Calculated properties

RPBE against the same mixture relaxed again run on Al2Ge2O7 (C2/c), compare: mixture finished: energy in RPBE above the mixture of its competing phases = -27 meV per atom
DFT (r2SCAN) run on FeIrO4 (I41md) finished: largest atomic moment = 3.63 μB, magnetisation = 0.00 T, lead of parallel spins over the best other order = -11 meV per magnetic atom
DFT (r2SCAN) run on Cs2Li3GaO4 (Ibam) finished: density = 4.70 g/cm³, energy above competing phases = -26 meV/atom, cohesive energy = 3.95 eV/atom
DFT (r2SCAN) run on SrNdInO4 (I4mm) finished: formation energy = -2.7 eV/atom
DFT (r2SCAN) run on Sc11Nb3O24(111) (P1) finished: surface energy = 0.9 J/m2
hybrid DFT (HSE06) run on orthorhombic NdGaO3 (remark: 4f levels left out) finished: computed least direct gap = 5.67 eV [observed: smallest direct gap = 6.29 eV (generalized ellipsometry)]
hybrid DFT (HSE06) run on Ca2FeO3Cl (P4/nmm) finished: computed band gap = 3.9 eV [observed: optical gap = 2.19 eV (from a direct-gap Tauc fit, at an unstated temperature, by optical absorption)]
r²SCAN with independent particles and HSE06's gap, at long wavelengths run on CsTeSe3 (P21/c) finished: long-wave birefringence by independent particles = 0.649, long-wave refractive index by independent particles = 2.96